[LDA] Rh2YP2 in P4/nmm, [001] axis strained by +2%, remaining dimensions unchanged: calculated band gap = 0.00 eV
[r2SCAN+rVV10] Al5GaSbAs5 in Pmm2: calculated band gap = 1.30 eV
[LAK] PbSb2O6 in P-31m, -3% biaxial strain in the (0001) plane: calculated band gap = 3.35 eV [measured: PbSb2O6 (P-31m): optical gap = 3.54 eV (taking the edge as indirect, at an unstated temperature, by diffuse reflectance, on a powder)]
[HSE12s] indium(II) selenide (InSe) in I4/mmm, (110) plane strained biaxially by -3% (remark: doubtful): calculated band gap = 0.27 eV [measured: unstrained InSe (phase not stated): band gap = 1.2 eV]
[HSE12] ordered Mg0.2Cd0.8S0.6Se0.4 in R3m: calculated band gap = 2.04 eV
[HSE06] La3CuZrS7 in P63, -2.4% biaxial strain in the (10-10) plane: calculated band gap = 2.77 eV
[HSE06] ordered In0.375Ga0.625As in R3m: calculated band gap = 0.58 eV
[HSE06] Zn3Hg4Te7 in R3m, R3m ordered phase, 43% dissimilar pairs: calculated band gap = 0.60 eV